First-principles data

formula & symmetry & theory & V/N [A^3/atom] & observed \\
\hline
Na3P & Pm-3m & optB88-vdW & 41.7 & Na3P (P63/mmc): volume = 23.32 Å³/atom (165 K, diffraction) \\